- fcc nickel: DFT-PBE D(E) averaged from about 0.2 eV below to about 0.2 eV above EF 1.627 states/eV per atom, mean Fermi velocity ⟨vF⟩ 2.898 10⁵ m/s, degree of spin polarisation around EF -78.66 %, GH 95.05 GPa, E_Hill 245.7 GPa, c11 275.7 GPa; vs observed: shear modulus = 80 GPa, Young's modulus = 207 GPa (fcc, average), C11 = 246.5 GPa (single crystal, 293 K, adiabatic)
- A15 Nb3Pt in Pm-3n, at 6 GPa: DFT-PBEsol D(E) averaged from about 0.2 eV below to about 0.2 eV above EF 1.169 states/eV per atom
- Fe2SbCl, ultrathin sheet, in the unit cell of Fe2AsCl: vdW-DF-cx D(E) averaged from about 0.2 eV below to about 0.2 eV above EF 0.404 states/eV per atom, degree of spin polarisation around EF 36.28 %, maximum site-projected spin moment 2.392 μB
- tetragonal CsO2 in I4/mmm, at 1 GPa: DFT-PBEsol D(E) averaged from about 0.2 eV below to about 0.2 eV above EF 2.036 states/eV per atom, mean Fermi velocity ⟨vF⟩ 1.050 10⁵ m/s
- OsBC in P63mc: DFT-PBE D(E) averaged from about 0.2 eV below to about 0.2 eV above EF 0.493 states/eV per atom
- CdTe in Fm-3m, on the lattice of MnTe: DFT-PBE (remark: doubtful) D(E) averaged from about 0.2 eV below to about 0.2 eV above EF 0.398 states/eV per atom
- TiW in Cmmm, biaxial ε∥ = -0.8%, (010) plane: WC D(E) averaged from about 0.2 eV below to about 0.2 eV above EF 1.371 states/eV per atom, mean Fermi velocity ⟨vF⟩ 4.063 10⁵ m/s
- cubic perovskite BaMoO3 in Pm-3m: DFT-PBEsol D(E) averaged from about 0.2 eV below to about 0.2 eV above EF 0.363 states/eV per atom
- BaVO2S in Pmm2, +1.5% [010] uniaxial strain: DFT-PBE D(E) averaged from about 0.2 eV below to about 0.2 eV above EF 0.423 states/eV per atom, degree of spin polarisation around EF 87.64 %, maximum site-projected spin moment 0.911 μB, σ (uniaxial, tension positive) 0.881 GPa
- ScAl in Fd-3m: rSCAN (remark: doubtful) D(E) averaged from about 0.2 eV below to about 0.2 eV above EF 1.144 states/eV per atom
- CuAlPBr, ultrathin sheet, +1% equibiaxial in-plane strain: DFT-PBE D(E) averaged from about 0.2 eV below to about 0.2 eV above EF 0.515 states/eV per atom, energy difference ΔE with respect to the unstrained lattice 1.165 meV/atom, mean normal membrane stress (tension positive) 0.627 N/m
- platinum ditelluride in P-3m1: DFT-PBE D(E) averaged from about 0.2 eV below to about 0.2 eV above EF 0.420 states/eV per atom, mean Fermi velocity ⟨vF⟩ 5.394 10⁵ m/s, direction-averaged Drude plasma frequency 4.163 eV, ωp (basal plane) 4.251 eV, Drude plasma frequency for light polarized along c 3.980 eV, direction-averaged ρλ 18.75 10⁻¹⁶ Ω m²; vs observed: plasma energy = 3.43 eV (in the basal plane, at 10 K, from infrared reflectivity, on a single crystal), plasma energy = 3.43 eV (in the basal plane, 10 K, Drude-Lorentz fit to infrared conductivity)
- C15 ScCo2: vdW-DF-C09 D(E) averaged from about 0.2 eV below to about 0.2 eV above EF 1.204 states/eV per atom, degree of spin polarisation around EF -24.88 %, maximum site-projected spin moment 0.233 μB
- A15 niobium-germanium: optB88-vdW D(E) averaged from about 0.2 eV below to about 0.2 eV above EF 1.389 states/eV per atom
- GeBiGaTe4, ultrathin sheet, in the unit cell of GeBiSbTe4: DFT-PBEsol D(E) averaged from about 0.2 eV below to about 0.2 eV above EF 0.313 states/eV per atom
- WTiS3Se in P3m1: GFN1-xTB (tight binding) (remark: doubtful: it relaxed to a cell whose proportions differ from the given one's by over 8%) D(E) averaged from about 0.2 eV below to about 0.2 eV above EF 0.531 states/eV per atom